Simulation summary

We ran mBJ on PbSrTl2I6 in #12 (-4.5% biaxial strain in the (001) plane) and found that its theoretical energy gap is 3.14 eV.
When bismuth antimonate in #14 (-4.5% biaxial strain in the (001) plane) is calculated with PBEsol, the average in-plane stress (tensile positive) is -3.096 GPa.
When AlInAsP in #25 (+1% uniaxial strain along [100]) is calculated with PBE, the d_max from As to its first coordination shell is 2.640 Å and the average transverse strain is -0.260 %.
When GaScCu2O4 in #164 is calculated with AM05+U, the bulk elastic modulus is 147 GPa.
We ran LDA on ReMoTe4 in #187 and found that its DOS within ~0.2 eV of E_F is 0.672 states/eV per atom and its maximum site-projected spin moment is 0.062 μB.
When Bi2Ag3Ni3 in #6 (on the lattice of Ni3Ag3Sn2) is calculated with AM05, the DOS within ~0.2 eV of E_F is 0.467 states/eV per atom.
We ran PBE on a free-standing 2D crystal of GST-124 (on the lattice of SnSb2Te4) and found that its theoretical energy gap is 0.65 eV.
We ran PBEsol on ordered MnS0.5Se0.5 in #166 (+1.2% biaxial strain in the (11-20) plane) (remark: not the ground state) and found that its c lattice constant is 17.81 Å, its ρ is 5.535 g/cm3, its average nearest-neighbor distance is 2.508 Å, its minimum distance from Mn to its nearest neighbors is 2.472 Å, its d_max from Mn to its first coordination shell is 2.641 Å and its ε_⊥ (normal to the (11-20) plane) is -0.700 %.
When CuAu2Pd2Co in #6 (-1% biaxial strain in the (001) plane) is calculated with PBE, the net magnetization is 0.37 Bohr magnetons per atom.
In experiments on unstrained Mo0.5W0.5S2 (alloy, 2H, P63/mmc), the smallest direct gap is 1.94 eV (80 K, reflectance spectroscopy). We ran LDA on ordered Mo0.5W0.5S2 in #187 (+2% biaxial strain in the (0001) plane, other dimensions held) and found that its theoretical E_g (direct) is 1.388 eV.
We ran PBEsol on Sn2F3I in #63 (+1% uniaxial strain along [100], other dimensions held) and found that its theoretical energy gap is 2.22 eV.
When Al4Ni2CoCu in #47 is calculated with PBEsol, the mean atomic volume is 11.9 Å³ per atom.
When Ti2LaKO6 in #123 (started as Amm2) is calculated with PBEsol+U, the theoretical energy gap is 2.07 eV.
When SiO2 (amorphous) is measured, the electron mass is 0.5 m_e (film, tunnelling effective mass, thermally grown thin oxide, Fowler-Nordheim tunnelling). When silicon(IV) oxide in #70 (+0.5% biaxial strain in the (001) plane) is calculated with r2SCAN, the conduction-band effective mass is 0.52 m0.
When ordered Ge0.5Si0.5O2 in #5 is calculated with PBE, the mean atomic volume is 15.9 Å³ per atom.
When TaSrNO2 (tetragonal perovskite, I4/mcm) is measured, the band gap is 2.1 eV (powder, diffuse reflectance). When TaSrNO2 in #26 is calculated with HSE06@PBE, the theoretical energy gap is 2.42 eV.
When manganous chloride in #12 is calculated with HSE06, the maximum site-projected spin moment is 4.551 μB.
Measurements on Sb (R-3m) find a Young's modulus of 77.9 GPa (298 K). Measurements on Sb (rhombohedral, R-3m) find a Poisson's ratio of 0.33 (polycrystal, derived from measured elastic moduli). Measurements on Sb (trigonal, R-3m) find a shear modulus of 20 GPa. When bcc elemental antimony is calculated with PET-OMAD-S (machine-learned potential), the G_VRH is 15.27 GPa, the Hill Young's modulus E_H is 42.64 GPa, the c11 is 86.22 GPa, the c12 is 59.61 GPa, the c44 is 16.74 GPa and the Poisson's ratio (Hill) is 0.396.
When Al6PAs2Sb3 in #156 (+2.25% biaxial strain in the (0001) plane) is calculated with LDA, the mean atomic volume is 25.7 Å³ per atom.
We ran LDA on GeBi3SbTe7 in #156 (remark: doubtful: it includes the strain energy of another functional's geometry) and found that its E_form is -0.15 eV atom⁻¹.
We ran PBEsol on Mg2GeSiN4 in Pc and found that its minimum distance from N to its nearest neighbors is 1.745 Å and its d_max from N to its first coordination shell is 2.113 Å.
We ran r2SCAN+rVV10 on a sheet of AgBP2S6 and found that its conduction-band effective mass is 0.70 m0.
In the lab, BaZnOS (Cmcm) shows a = 3.962, b = 12.854, c = 6.117 Å (240 K, diffraction, on the paper's own axes). When barium zinc oxysulfide in #63 is calculated with r2SCAN, the a-axis lattice constant is 3.954 Å, the cell length b is 12.90 Å, the c lattice constant is 6.124 Å, the ρ is 5.331 g/cm3 and the average nearest-neighbor distance is 2.285 Å.
When Hg4Zn4S3Te5 in P3m1 (+3.6% uniaxial strain along [1-100]) is calculated with PET-MAD-S 1.6+D3(BJ) (machine-learned potential), the E_strain is 4.792 meV atom⁻¹ and the uniaxial normal stress (compression negative) is 1.452 GPa.